Crystal; Symmetry; Case; Method; Remark; Average volume per atom [Å^3/atom]; experimental value
Al2SeS; R3m; -; PBE+D3(BJ); -; 23; -
RuAlBi2O6; R3, rhombohedral; -; SevenNet-0 (machine-learned potential); -; 12; -
Ag2Li7N3; R-3m, rhombohedral; -; MACE-MPA-0+D3(BJ) (machine-learned potential); -; 11; -
CrWSi4; Cmmm, orthorhombic; (001) plane strained biaxially by +1.6%; PET-OMAD-S (machine-learned potential); -; 13; -
Ga3Cr2Hf3; P63/mcm, hexagonal; -; DFT-PBE; -; 17; -
VTi3O8; P-4m2, tetragonal; -3% [001] uniaxial strain; DFT-PBE; -; 11; -
Sc4InN5; C2/m; -; DFT-PBE; -; 12; -
Y2EuS4; I-42d, tetragonal; -; PBE+U; -; 22; -
CdMnTe2; R3m, rhombohedral; -; DFT-PBEsol; not the ground state; 32; -
SnGeSi10; Cm, monoclinic; (100) plane strained biaxially by -3%; DFT-PBE; -; 21; -
gupeiite (Fe3Si); -; under 5 GPa; DFT-PBE; -; 11; Fe3Si (Fm-3m) at ambient pressure: volume = 11.24 Å³/atom (diffraction)
SnHfGe4Si2O16; C2/m, monoclinic; -; PET-OMAD-S+D3(BJ) (machine-learned potential); -; 10; -
Pb3F5Cl; Cmc21, orthorhombic; under 4.5 GPa; DFT-PBEsol; -; 17; -
WSnO5; Cm, monoclinic; (001) plane strained biaxially by -0.75%; PET-MAD-S 1.6 (machine-learned potential); -; 13; -
rock-salt NbN; -; -; AM05; -; 11; volume = 10.52 Å³/atom (diffraction)
CaZrC4; P-1; +3.6% biaxial strain in the (001) plane; MACE-MPA-0 (machine-learned potential); -; 13; -